Within r²SCAN, CoCu4 (P42/m) (on the lattice of PdCu4) is found to have an electronic DOS in a window of about ±0.4 eV centered on the Fermi energy of 0.444 states/eV per atom, a spin polarization around the Fermi energy of -35.53 % and a maximum local spin moment of 1.873 Bohr magnetons.

C18H10I2O2S2 (P21/c) was studied in rVV10, where its formation energy equals -0.15 eV atom⁻¹.

Within r²SCAN+D4, tetragonal GaAl4N2P3 (#119) is found to have an absorption edge at α = 10 μm⁻¹ of 3.346 eV, a reflectance (589 nm) of 24.46 %, an index of refraction n for 589 nm light of 2.944, an extinction coefficient at 589 nm of 0.183, an index of refraction n for 193 nm light of 2.261 and an extinction coefficient at 193 nm of 2.428.

Within HSE06+D3(BJ), hexagonal HfTe2 (#186) (-1.6% biaxial strain in the (0001) plane) is found to have a calculated energy gap of 0.00 eV.

IrCo5 (P-62m) was studied in LDA (VWN), where its electronic DOS in a window of about ±0.2 eV centered on the Fermi energy equals 1.379 states/eV per atom, its spin polarization around the Fermi energy equals 4.34 % and its maximum local spin moment equals 1.613 Bohr magnetons.

Within rev-vdW-DF2, 1T-TiS2 (P-3m1) is found to have a bulk elastic modulus of 42 GPa. Experimentally, it has a bulk modulus of 45.9 GPa (by x-ray diffraction under pressure).

rhombohedral Na2LiAg3C6 (#155) was studied in LAK, where its hole effective mass (harmonic mean over directions) equals 1.509 m_e and its median optical transition energy E_med equals 6.046 eV.

Within r²SCAN, orthorhombic Au4In (#74) is found to have an electronic DOS in a window of about ±0.2 eV centered on the Fermi energy of 0.299 states/eV per atom.